{"compound": "full-Heusler TiNi2In", "method": "TM", "average volume per atom [A^3/atom]": 13.8}
{"compound": "Ti8In", "space_group": "I4/mmm", "method": "HSE", "average volume per atom [A^3/atom]": 17.6}
{"compound": "CaS2", "space_group": "Immm", "method": "OFR2", "average volume per atom [A^3/atom]": 22.7}
{"compound": "Cd2Hg4Se5S", "space_group": "Cm", "method": "GGA-PBEsol", "average volume per atom [A^3/atom]": 28.0}
{"compound": "YTiN2", "space_group": "C2/m", "method": "r²SCAN", "average volume per atom [A^3/atom]": 11.7}
{"compound": "Sr3AsClBr2", "space_group": "P4/mmm", "method": "PET-MAD-S 1.6 (machine-learned potential)", "average volume per atom [A^3/atom]": 34.0}
{"compound": "ordered HfSi0.75Ge0.25", "space_group": "Pmm2", "method": "r²SCAN", "average volume per atom [A^3/atom]": 20.2}
{"compound": "MgGeO3", "space_group": "R32", "method": "r²SCAN+D3(BJ)-ATM", "average volume per atom [A^3/atom]": 9.5, "experimental value": "MgGeO3 (C2/c): volume 10.88 Å³/atom (293 K, diffraction)"}
{"compound": "Mg3SnSe4", "space_group": "I-42m", "method": "GGA-PBEsol", "average volume per atom [A^3/atom]": 28.7}
{"compound": "Nb4C3N", "space_group": "Cmmm", "method": "GGA-PBEsol", "average volume per atom [A^3/atom]": 10.9}
{"compound": "PdNiIn2", "space_group": "Fm-3m", "method": "PET-OMAD-S (machine-learned potential)", "average volume per atom [A^3/atom]": 16.1}
{"compound": "MgZnHg2S4", "space_group": "Cm", "method": "HSE", "average volume per atom [A^3/atom]": 23.6}
{"compound": "Ti3Ge4Si2", "space_group": "C222", "method": "GGA-PBEsol", "average volume per atom [A^3/atom]": 14.9}
{"compound": "BaPdP", "space_group": "P-6m2", "method": "r²SCAN", "average volume per atom [A^3/atom]": 24.4}
{"compound": "PdAgZn", "space_group": "I4mm", "method": "HSE", "remark": "doubtful: it relaxed to a cell whose proportions differ from the given one's by over 8%", "average volume per atom [A^3/atom]": 15.5}
{"compound": "Au4AgSn3", "space_group": "Pmm2", "system": "uniaxial [001] strain of -2%", "method": "HSE", "average volume per atom [A^3/atom]": 22.1}